Task: estimate the r2SCAN result for Rb2CdF2Cl2 (I4/mmm) (at 6 GPa) (remark: without LO-TO splitting).
Answer: maximum zone-center phonon frequency (no LO-TO splitting) 426 cm-1

Q: What does PET-MAD-S 1.6 (machine-learned potential) give for Fr₂NaGaF₆ (Fm3̄m) (in the unit cell of Fr₂NaInF₆) (remark: without LO-TO splitting)?
A: The maximum zone-center phonon frequency (no LO-TO splitting) is 416 cm-1.

Q: What does HSE06 give for Zr₄Cd (I4/mmm) (remark: without LO-TO splitting)?
A: The maximum zone-center phonon frequency (no LO-TO splitting) is 200 cm-1.

Q: What does N12 give for AgPbSeF (P4/nmm) (remark: without LO-TO splitting)?
A: The maximum zone-center phonon frequency (no LO-TO splitting) is 244 cm-1.

Task: estimate the PBEsol result for CsPdH₃ (P6₃/mmc) (remark: without LO-TO splitting).
Answer: maximum zone-center phonon frequency (no LO-TO splitting) 1444 cm-1

Q: What does r2SCAN+rVV10 give for ordered Hf₀.₅Ti₀.₅SeTe (P3m1) (remark: without LO-TO splitting)?
A: The maximum zone-center phonon frequency (no LO-TO splitting) is 283 cm-1.

Task: estimate the r2SCAN result for KNbO₃ (P4mm) (-1% uniaxial deformation along [001]) (remark: without LO-TO splitting).
Answer: maximum zone-center phonon frequency (no LO-TO splitting) 601 cm-1
In the lab, unstrained KNbO3 (orthorhombic perovskite, Amm2) shows a highest zone-centre phonon of 602 cm⁻¹ (ceramic, 300 K, Raman scattering).

Q: What does r2SCAN give for ordered Cd₀.₅Zn₀.₅Se₀.₅Te₀.₅ (I2₁2₁2₁) (under 4 GPa) (remark: without LO-TO splitting)?
A: The maximum zone-center phonon frequency (no LO-TO splitting) is 224 cm-1.